{"compound": "In3Al2As4Sb", "space_group": "Imm2", "method": "PET-OMAD-S (machine-learned potential)", "min. optical phonon freq. at Γ (imag. as negative) [1/cm]": 40.25}
{"compound": "ordered InTe0.125S0.25Se0.625", "space_group": "No. 6", "system": "sheet, 1L nanosheet", "method": "HSE06+D3", "remark": "doubtful", "VBM depth below vacuum [eV]": 6.35}
{"compound": "Cu2MgS4Si", "space_group": "No. 31", "method": "r2SCAN", "average volume per atom [Å³/atom]": 18.6, "measured": "volume = 18.83 Å³/atom (293 K, diffraction)"}
{"compound": "MgCd2Hg2S5", "space_group": "I-4m2", "method": "HSE06", "computed maximum gap around the Fermi energy [eV]": 1.722, "computed energy of the lowest unoccupied state relative to the highest occupied state [eV]": 1.722}